Computed values

| Crystal | Symmetry | System | Theory | Remark | Result | observed |
|---|---|---|---|---|---|---|
| KYS2 | R-3m, rhombohedral | - | hybrid DFT (HSE06) | - | calculated band gap 3.32 eV | KYS2 (R-3m): band gap = 4.01 eV (doped, band edge in photoluminescence excitation) |
| TiGeSi | Fdd2 | (100) surface, 3.7 Å film | DFT-PBEsol | - | density of states within about 0.2 eV of the Fermi level 0.646 states/eV per atom | - |
| YInAlGaO6 | R3, rhombohedral | zinc substitutional on indium (ZnIn), 1 out of 4 | DFT-PBEsol | - | net spin moment of the cell 1 μB; largest spin moment on one atom 0.105 μB | - |
| ScCl3 | R-3, rhombohedral | - | PBE+D3(BJ) | - | lattice constant a 6.345 Å; lattice constant c 17.63 Å; density 2.452 g/cm³; mean distance to the nearest neighbour 2.491 Å; mean spacing of the layers 5.877 Å | a = 6.39, c = 17.82 Å (DO5), density = 2.38 g/cm³ |
| PdNi4 | C2/m, monoclinic | - | DFT (r2SCAN) | - | net magnetic moment 0.70 μB per atom | - |
| ThSb2 | P4/nmm, tetragonal | (100) surface, 6.5-Å-thick slab | DFT (r2SCAN) | - | surface energy 1.10 J/m² | - |
| MoVS2Se2 | P-6m2, hexagonal | chlorine substitutional on sulfur (Cl_S), with 12.5% chlorine | PBE+D3(BJ) | - | lattice constant a 3.209 Å; lattice constant c 12.17 Å; mean distance from the doped site to its 3 nearest neighbours 2.443 Å; change in volume per atom 0.783 % | - |
| WMo3N4 | P-3m1 | neutral Mo-on-W antisite, 32-atom cell | DFT-PBEsol | - | density of states within about 0.4 eV of the Fermi level 0.417 states/eV per atom | - |
| SrCaSn2O6 | Fm-3m, cubic | - | B3LYP | doubtful: it includes the strain energy of another functional's geometry | energy of mixing from CaSnO3 and SrSnO3 in the Pm-3m structure 1.671 meV/atom | - |
| PbLi2Sn | Fm-3m, cubic | (110) surface, 5.0-Å-thick slab | DFT-PBE | - | work function 3.30 eV | - |
| KNaPdH4 | I-4m2 | - | PET-MAD-S 1.6 (machine-learned potential) | - | formation energy -0.29 eV per atom | - |
| InAlN2 | I-42d, tetragonal | - | DFT-PBEsol | - | lattice constant a 4.695 Å; lattice constant c 9.201 Å; density 5.561 g/cm³; mean distance to the nearest neighbour 1.964 Å; shortest distance between two atoms 1.901 Å | - |
| Ba2TiSnO6 | Pmm2, orthorhombic | chlorine substitutional on oxygen (ClO) (site 5 of 5), 1 out of 24 | r2SCAN+D3(BJ) | doubtful: it includes the strain energy of another functional's geometry | substitution energy 3.63 eV | - |
| TaNbN | Cm | C substituting for N (site 2 of 2), 16.7% C | DFT (r2SCAN) | doubtful: the average over energy may be far from the value at the Fermi level itself, and can even change the other way | density of states within about 0.4 eV of the Fermi level 0.330 states/eV per atom | - |
| Hf2CO | R-3m, rhombohedral | - | DFT-PBE | without LO-TO splitting | highest zone-center phonon frequency 662 cm⁻¹ | - |
| Ga4P3As | Amm2 | neutral Ga vacancy (next to 4 P), 32-atom cell | r2SCAN+D3(BJ) | doubtful: the moment doesn't fit the electron count, so bands are partly filled on this k-mesh | net spin moment of the cell 1.534 μB; largest spin moment on one atom 0.214 μB | - |
| TaMoS2Se2 | P-6m2 | Sb substituting for Mo, under -3% of biaxial strain in the (0001) plane (on the ordered crystal's own axes), 1 in 4 | PW91 | doubtful | density of states within about 0.4 eV of the Fermi level 0.585 states/eV per atom | - |
| GaAlPSb | P2221 | - | DFT (r2SCAN) | - | bulk modulus 68 GPa | - |
| GeSiC2 | P3m1 | - | DFT-PBEsol | - | static dielectric constant 10.8 | - |
| Sn2Si7C | P1, triclinic | neutral silicon vacancy (VSi) (site 1 of 7), 30-atom simulation cell | DFT-PBEsol | doubtful: the result may have an error that comes from the set-up or the analysis | mean outward shift of the defect site's first shell of neighbours 0.055 Å | - |
| Cs3BrI2 | P4/mmm | - | SevenNet-0+D3(BJ) (machine-learned potential) | - | formation energy -1.89 eV per atom | - |
| VNbCN | P3m1, trigonal | - | DFT-PBE | - | lattice constant a 2.949 Å; lattice constant c 5.272 Å | - |
| In2NP | P3m1 | - | DFT-PBE | - | lattice constant a 3.879 Å; lattice constant c 6.443 Å; density 5.432 g/cm³; mean distance to the nearest neighbour 2.296 Å; shortest distance between two atoms 2.192 Å | - |
| InGaSe2 | R3m, rhombohedral | nanosheet, 2-layer stack | DFT (r2SCAN) | - | calculated smallest direct gap 1.424 eV | - |
| rutile-type SiO2 | - | neutral silicon vacancy (VSi), 24-atom simulation cell | PBEsol+D3(BJ) | doubtful: the moment doesn't fit the electron count, so bands are partly filled on this k-mesh | net spin moment of the cell 3.104 μB; largest spin moment on one atom 0.508 μB | - |
| CoCu4 | C2/m, monoclinic | (100) surface, 7.3-Å-thick slab | MACE-MPA-0 (machine-learned potential) | - | surface energy 1.64 J/m² | - |
| Zn2SeTe | R3m | (11-20) surface, 8.4 Å film | DFT-PBE | - | mean distance to the nearest neighbour 2.488 Å; distance between the film's outermost nuclei 7.069 Å; shortest distance between two atoms 2.422 Å | - |
| MgCd2O3 | P-3m1, trigonal | - | DFT (LDA) | - | calculated widest gap near the Fermi level 0.454 eV; calculated gap between filled and empty levels 0.454 eV | - |
| HfTiO4 | Pc | (010) surface, 9.9 Å film | DFT (LDA) | - | calculated band gap 2.97 eV | HfTiO4 (orthorhombic, Pbcn): optical gap = 3.42 eV (nanostructure, nanocrystalline sputtered film, allowed indirect transition, optical transmission) |
| ZrTiO4 | I-4m2 | (100) surface, 3.9 Å film | DFT-PBE | - | surface energy 0.55 J/m² | - |
| Ta2O5 | Pmmn, orthorhombic | (100) surface, 3.8-Å-thick slab | DFT-PBE | - | electron affinity 3.87 eV | Ta2O5 (phase not stated): electron affinity = 3.3 eV |
| Hg2ZnSSe2 | Cm | (010) surface, 4.2 Å film | DFT-PBE | - | mean distance to the nearest neighbour 2.414 Å; distance between the film's outermost nuclei 2.629 Å; shortest distance between two atoms 2.297 Å | - |